Cu2HgGeSe2Te2 (space group P1) | r2SCAN | formation energy -0.2 eV per atom
Ta$_3$Si$_5$C$_8$ (space group P3m1) | PBEsol | density of states within about 0.4 eV of the Fermi level 0.289 states/eV per atom
Zr2FeGaC (space group P4/mmm) | HSE06 (remark: not the ground state; without LO-TO splitting) | highest zone-center phonon frequency 726 cm⁻¹
IrCuAl$_2$ (space group Cmme), -1.6% [010] uniaxial strain | PBEsol | density of states within about 0.2 eV of the Fermi level 0.086 states/eV per atom | energy relative to the unstrained cell 3.248 meV/atom | uniaxial stress, positive in tension -4.933 GPa
Pt$_2$Ni$_3$Pb$_4$ (space group P3m1), -0.75% equibiaxial strain in (0001) | r2SCAN | strain normal to the (0001) plane 0.534 %
β-GaSe (space group P6$_3$/mmc), +1% [11$\bar{2}$0] uniaxial strain | rev-vdW-DF2 | volume 25 Å³ per atom [measured: unstrained GaSe (P63/mmc): volume = 24.13 Å³/atom (diffraction)]
MnCo4MgAl2 (space group Pmmm) | PET-OMat-S (machine-learned potential) | bulk modulus 154 GPa
SnPtS4 (space group P2/m) | rVV10 | bulk modulus 45 GPa
GaAl$_4$N$_2$As$_3$ (space group I$\bar{4}$m2), at p = 3 GPa | HISS | calculated band gap 0.3 eV
Cs$_2$RhF$_5$ (space group P4/mmm) | SCAN+rVV10 | calculated smallest direct gap 1.006 eV
Li$_6$MoO$_6$ (space group R$\bar{3}$) | r2SCAN | bulk modulus 75 GPa
SbTlF$_6$ (space group R$\bar{3}$) | TM (remark: doubtful: it includes the strain energy of another functional's geometry) | formation energy -2.3 eV per atom